r2SCAN gives trigonal Sr₂MgH₆ (P3̄m1, no. 164) a pressure derivative of the band gap of 21.6 meV/GPa, a theoretical volume deformation potential of the band gap a_V of -1.01 eV, a theoretical logarithmic volume derivative of the minimum direct bandgap of -0.94 eV and an inverse volume compressibility of 46.8 GPa.
r2SCAN gives Ag2O3 (Fdd2) a pressure derivative of the band gap of 5.7 meV/GPa, a theoretical volume deformation potential of the band gap a_V of -0.48 eV, a theoretical logarithmic volume derivative of the minimum direct bandgap of -0.01 eV and an inverse volume compressibility of 84.3 GPa.
r2SCAN predicts that Sr7CaPt2O12 (R32) has a pressure derivative of the band gap of 10.4 meV/GPa, a theoretical volume deformation potential of the band gap a_V of -1.12 eV, a theoretical logarithmic volume derivative of the minimum direct bandgap of -1.12 eV and an inverse volume compressibility of 108 GPa.
r2SCAN gives rhombohedral Sr₂Mg(BO₃)₂ (R3̄m, no. 166) a pressure derivative of the band gap of 65.8 meV/GPa, a theoretical volume deformation potential of the band gap a_V of -6.77 eV, a theoretical logarithmic volume derivative of the minimum direct bandgap of -6.77 eV and an inverse volume compressibility of 103 GPa.
r2SCAN gives hexagonal NaNbO₂ (P6₃/mmc, no. 194) a pressure derivative of the band gap of 16.1 meV/GPa, a theoretical volume deformation potential of the band gap a_V of -2.55 eV, a theoretical logarithmic volume derivative of the minimum direct bandgap of -1.24 eV and an inverse volume compressibility of 158 GPa.
r2SCAN predicts that InAl2N3 (Cmc21) has a pressure derivative of the band gap of 31.6 meV/GPa, a theoretical volume deformation potential of the band gap a_V of -5.88 eV, a theoretical logarithmic volume derivative of the minimum direct bandgap of -5.88 eV and an inverse volume compressibility of 186 GPa.
r2SCAN+rVV10 predicts that monoclinic C₁₅H₂₂O (P2₁, no. 4) has a pressure derivative of the band gap of 2.0 meV/GPa, a theoretical volume deformation potential of the band gap a_V of -0.02 eV, a theoretical logarithmic volume derivative of the minimum direct bandgap of -0.11 eV and an inverse volume compressibility of 11.7 GPa.
r2SCAN+rVV10 gives hexagonal WMo₃Se₈ (P6̄m2, no. 187) a pressure derivative of the band gap of -86.6 meV/GPa, a theoretical volume deformation potential of the band gap a_V of 3.37 eV, a theoretical logarithmic volume derivative of the minimum direct bandgap of -1.23 eV and an inverse volume compressibility of 39.0 GPa.
r2SCAN predicts that cubic Cs₂YbFe(CN)₆ (Fm3̄m, no. 225) has a pressure derivative of the band gap of -20.1 meV/GPa, a theoretical volume deformation potential of the band gap a_V of 0.97 eV, a theoretical logarithmic volume derivative of the minimum direct bandgap of 0.94 eV and an inverse volume compressibility of 48.4 GPa.
r2SCAN predicts that SrPdPtO6 (P312) has a pressure derivative of the band gap of -4.7 meV/GPa, a theoretical volume deformation potential of the band gap a_V of 0.43 eV, a theoretical logarithmic volume derivative of the minimum direct bandgap of -0.55 eV, a d ln μ/d ln V of the magnetic moment μ of 0.26 and an inverse volume compressibility of 92.1 GPa.
Measurements on BaSnO3 (Pm-3m) find a bulk modulus of 176 GPa (cubic perovskite, powder, 300 K, high-pressure synchrotron x-ray diffraction). r2SCAN gives cubic barium stannate a pressure derivative of the band gap of 82.1 meV/GPa, a theoretical volume deformation potential of the band gap a_V of -13.0 eV, a theoretical logarithmic volume derivative of the minimum direct bandgap of -12.7 eV and an inverse volume compressibility of 159 GPa.
r2SCAN+rVV10 predicts that rhombohedral Cs₃Rb₅H₈ (R3̄m, no. 166) has a pressure derivative of the band gap of -121 meV/GPa, a theoretical volume deformation potential of the band gap a_V of 1.44 eV, a theoretical logarithmic volume derivative of the minimum direct bandgap of 1.44 eV and an inverse volume compressibility of 11.9 GPa.
r2SCAN predicts that hexagonal AgAuAl₂O₄ (P6̄m2, no. 187) has a pressure derivative of the band gap of 10.2 meV/GPa, a theoretical volume deformation potential of the band gap a_V of -1.86 eV, a theoretical logarithmic volume derivative of the minimum direct bandgap of 2.32 eV and an inverse volume compressibility of 181 GPa.
r2SCAN predicts that trigonal ZnSnTeO₆ (P3̄1c, no. 163) has a pressure derivative of the band gap of 37.1 meV/GPa, a theoretical volume deformation potential of the band gap a_V of -4.84 eV, a theoretical logarithmic volume derivative of the minimum direct bandgap of -5.13 eV and an inverse volume compressibility of 130 GPa.
r2SCAN gives tetragonal Zr₂FePtBi₂ (I4̄2d, no. 122) a pressure derivative of the band gap of 58.3 meV/GPa, a theoretical volume deformation potential of the band gap a_V of -7.61 eV, a theoretical logarithmic volume derivative of the minimum direct bandgap of -8.07 eV and an inverse volume compressibility of 130 GPa.
r2SCAN gives monoclinic Ba₃Al₁₀TiO₂₀ (C2/m, no. 12) a pressure derivative of the band gap of 15.8 meV/GPa, a theoretical volume deformation potential of the band gap a_V of -2.11 eV, a theoretical logarithmic volume derivative of the minimum direct bandgap of -1.88 eV and an inverse volume compressibility of 133 GPa.
r2SCAN+U gives NbV2O6 (P1) a pressure derivative of the band gap of -21.1 meV/GPa, a theoretical volume deformation potential of the band gap a_V of 3.10 eV, a theoretical logarithmic volume derivative of the minimum direct bandgap of 3.40 eV, a d ln μ/d ln V of the magnetic moment μ of 0.28 and an inverse volume compressibility of 147 GPa.
r2SCAN gives Sr2PrCu2GaO7 (Ima2) (remark: 4f levels left out; 4f moments left out) a pressure derivative of the band gap of 2.2 meV/GPa, a theoretical volume deformation potential of the band gap a_V of -0.27 eV, a theoretical logarithmic volume derivative of the minimum direct bandgap of -0.79 eV, a d ln μ/d ln V of the magnetic moment μ of 0.17 and an inverse volume compressibility of 125 GPa.
r2SCAN gives monoclinic Bi₂(SeO₃)₂(SeO₄) (C2/c, no. 15) a pressure derivative of the band gap of -0.1 meV/GPa, a theoretical volume deformation potential of the band gap a_V of 0.00 eV, a theoretical logarithmic volume derivative of the minimum direct bandgap of -0.30 eV and an inverse volume compressibility of 33.6 GPa.
r2SCAN+rVV10 predicts that monoclinic Ca₅MnSe₆ (C2/m, no. 12) has a pressure derivative of the band gap of -52.6 meV/GPa, a theoretical volume deformation potential of the band gap a_V of 2.97 eV, a theoretical logarithmic volume derivative of the minimum direct bandgap of 3.05 eV, a d ln μ/d ln V of the magnetic moment μ of 0.02 and an inverse volume compressibility of 56.5 GPa.
r2SCAN gives hexagonal GdCuO₂ (P6₃/mmc, no. 194) a pressure derivative of the band gap of 2.8 meV/GPa, a theoretical volume deformation potential of the band gap a_V of -0.34 eV, a theoretical logarithmic volume derivative of the minimum direct bandgap of -0.60 eV, a d ln μ/d ln V of the magnetic moment μ of 0.02 and an inverse volume compressibility of 120 GPa.
r2SCAN predicts that orthorhombic NdOsO₄ (Pna2₁, no. 33) (remark: 4f levels left out; 4f moments left out) has a pressure derivative of the band gap of 0.7 meV/GPa, a theoretical volume deformation potential of the band gap a_V of -0.13 eV, a theoretical logarithmic volume derivative of the minimum direct bandgap of -0.27 eV, a d ln μ/d ln V of the magnetic moment μ of 0.26 and an inverse volume compressibility of 172 GPa.
r2SCAN gives orthorhombic TlCuZrSe₂S (Cmcm, no. 63) a pressure derivative of the band gap of -7.9 meV/GPa, a theoretical volume deformation potential of the band gap a_V of 0.33 eV, a theoretical logarithmic volume derivative of the minimum direct bandgap of 0.33 eV and an inverse volume compressibility of 41.6 GPa.
r2SCAN+rVV10 gives trigonal AlGeTe₃ (P3̄1m, no. 162) a pressure derivative of the band gap of -137 meV/GPa, a theoretical volume deformation potential of the band gap a_V of 3.17 eV and an inverse volume compressibility of 23.1 GPa.